Simulation summary

Formula  Symmetry  System  experiment  Theory  Mean atomic volume [Å^3/atom]
hexagonal TiC  #194  biaxial ε∥ = +1%, (10-10) plane  unstrained TiC (Fm-3m): volume 10.13 Å³/atom (diffraction)  GFN1-xTB (tight binding)  11.6
orthorhombic ordered Mg0.25Zn0.75Se  #25  -  -  PBE  24.4
monoclinic InGa4AlSb6  #8  biaxial ε∥ = +3%, (001) plane  -  PET-OMat-S (machine-learned potential)  32.2
orthorhombic SrHfO3  #74  biaxial ε∥ = +1.5%, (001) plane  -  PET-MAD-S 1.6 (machine-learned potential)  13.9
trigonal Ge2Au2Te5  #164  -  -  rev-vdW-DF2  25.7
CaPbZr2O6  P4/mmm  -  -  SevenNet-0 (machine-learned potential)  14.6
monoclinic Sr2HfSnO6  #12  at 8 GPa  -  PBEsol  12.8
rhombohedral Ga2Al2BP5  #160  -  -  PET-OMat-S+D3(BJ) (machine-learned potential)  18.4
w-BN  P63mc  -0.75% biaxial strain in the (0001) plane  unstrained BN (F-43m): volume 5.91 Å³/atom (diffraction)  PBE  5.9
orthorhombic InSbS4  #65  at 8 GPa  -  PET-OMAD-S (machine-learned potential)  21.2
orthorhombic VNbSe4  #65  biaxial ε∥ = -2%, (001) plane  -  PBEsol  20.7
orthorhombic ordered Hf0.75Ti0.25C  #65  -  -  LDA  11.5